Calculated properties

crystal & symmetry & system & theory & remark & result & expt. \\
\hline
Co$_{3}$Ga$_{7}$ & Im$\bar{3}$m, cubic & - & DFT (r2SCAN) & - & formation energy per atom -0.09 eV atom⁻¹ & - \\
lanthanum orthochromite & Pnma, orthorhombic & - & r2SCAN+U & - & maximum magnetic moment on an individual atom 2.37 Bohr magnetons; saturation magnetization 0.00 T; energy gain of the FM state over the most stable alternative spin configuration -63 meV per magnetic atom & ordered moment = 2.49 μB (powder, for Cr, neutron diffraction) \\
Ge2Se3 & R-3m & - & rev-vdW-DF2 & - & formation energy per atom -0.20 eV atom⁻¹ & - \\
Sm4RhTl & F-43m & - & DFT (r2SCAN) & 4f moments left out & total magnetic moment per atom 0.00 Bohr magnetons per atom & - \\
Mg$_{4}$PdY & Cmcm, orthorhombic & - & DFT (r2SCAN) & - & formation energy per atom -0.33 eV atom⁻¹ & - \\
Ge$_{3}$STh$_{4}$ & R$\bar{3}$m, rhombohedral & - & DFT (r2SCAN) & - & spectral width of the hyperbolic region 0.00 eV; chroma 1; CIE L* 71; a* (CIE 1976 L*a*b*) 0.00; CIELAB yellow-blue coordinate b* 1; minimum plasma energy over polarizations 2.93 eV & - \\
AlLa$_{3}$O & Pm$\bar{3}$m, cubic & - & DFT (r2SCAN) & - & r2SCAN resistivity of a square wire of width 8 nm at 300 K, including any spin-orbit correction 37.9 μΩ·cm; Drude relaxation time at 300 K (r2SCAN, with any spin-orbit correction) 13.4 fs; electrical resistivity due to phonon scattering at 77 K in the Ziman approximation, using r2SCAN with any correction for spin-orbit interaction 4.47 μΩ·cm; r2SCAN plasma energy including any spin-orbit correction 3.85 eV; temperature coefficient of resistivity (TCR) due to electron-phonon scattering at 300 K 0.358 % per K; r2SCAN electrical resistivity anisotropy ratio (max/min, including any SOC correction) 1.00 & - \\
O$_{3}$Rb$_{3}$Sb & P2$_{1}$3, cubic & - & r2SCAN+rVV10 & - & theoretical density 4.39 g/cc; energy above the convex hull of competing phases -93 meV per atom; cohesive energy per atom 3.66 eV atom⁻¹ & - \\
Na$_{8}$Sn & I4/mmm, tetragonal & - & DFT (r2SCAN) & - & atomic volume 33.1 Å^3/atom & - \\
BaS & Pm-3m & - & PBE0, of the electrons alone, at long wavelengths & - & optical birefringence 0.000; refractive index (RI) 2.307 & BaS (B1, rock salt, Fm-3m): refractive index = 2.155 (at 589 nm) \\
Sc2MnNi3 & P63/mmc & - & DFT (r2SCAN) & - & formation energy per atom -0.43 eV atom⁻¹ & - \\
GeSSe & P2$_{1}$/c, monoclinic & - & r2SCAN+D4 & - & B$_{0}$ 14 GPa & - \\
Ho3InN & Pm-3m & (211) surface & DFT (r2SCAN) & - & vacuum work function 2.93 eV & - \\
ilmenite NaSbO3 & R-3 & - & DFT (r2SCAN) & - & B$_{0}$ 85 GPa & - \\
Ga$_{2}$Ta & Pnma, orthorhombic & - & DFT (r2SCAN) & - & B$_{0}$ 153 GPa & - \\
Ti4WC5 & I4/m & - & DFT (r2SCAN) & - & shear modulus of elasticity 221 GPa; Young's modulus 530 GPa & - \\
ullmannite-type IrSbSe & - & - & DFT (r2SCAN) & - & total magnetic moment per atom 0.00 Bohr magnetons per atom & - \\
As$_{2}$ThY & R$\bar{3}$m, rhombohedral & - & linear response in r2SCAN & - & λ$_{ep}$ 0.25 & - \\
MnGa2 & P4/mmm & - & r2SCAN+rVV10 & - & theoretical density 6.69 g/cc; energy above the convex hull of competing phases 25 meV per atom; cohesive energy per atom 3.34 eV atom⁻¹; total DOS at the Fermi energy 0.49 per eV per atom & - \\
Y5Pt2O12 & C2/m & temperature: 300 & Boltzmann equation in PET-OMat, on a structure that the potential relaxed and DFT didn't & without scattering by electrons or spins; metallic, and in good metals electrons carry most of the heat; the lattice part leaves out scattering by electrons, so may be too high & isotropic average of the lattice thermal conductivity κ$_{l}$ at 300 K from MLP-based BTE calculations 7.07 W/(m·K); lattice thermal conductivity along the most conductive direction at 300 K from the Boltzmann transport equation with a machine-learned potential 9.71 W/(m·K); smallest principal value of the MLIP-based BTE lattice thermal conductivity tensor at 300 K 5.15 W/(m·K); κ$_{ph}$ anisotropy ratio (max/min, 300 K, MLFF + BTE) 1.88; κ$_{L}$,avg (300 K, isotopically pure, BTE, MLIP) 7.08 W/(m·K); lattice thermal conductivity along the a axis at 300 K from the Boltzmann transport equation with a machine learning interatomic potential 6.16 W/(m·K) & - \\
Bi$_{3}$S$_{6}$Sc (10$\bar{1}$0) surface & R$\bar{3}$, rhombohedral & - & r2SCAN+rVV10 & - & surface energy 0.48 J/m2 & - \\
2H-LiNbS$_{2}$ & - & - & r2SCAN+rVV10 & - & total magnetic moment per atom 0.00 Bohr magnetons per atom & - \\
CuSb & P6$_{3}$/mmc, hexagonal & - & r2SCAN+rVV10 & - & shear modulus of elasticity 27 GPa; Young's modulus 75 GPa & - \\
PtTe$_{2}$Th$_{3}$ & C2/m, monoclinic & - & Boltzmann equation in r2SCAN+rVV10 & without scattering by electrons; metallic, and in good metals electrons carry most of the heat; the lattice part leaves out scattering by electrons, so may be too high & max/min LTC anisotropy at 300 K (DFT-r2SCAN + BTE) 1.38; minimum principal component of κ$_{ph}$(300 K) from the BTE at the r²SCAN level 3.70 W/(m·K); average lattice thermal conductivity at 300 K (r2SCAN+rVV10) 4.29 W/(m·K) & - \\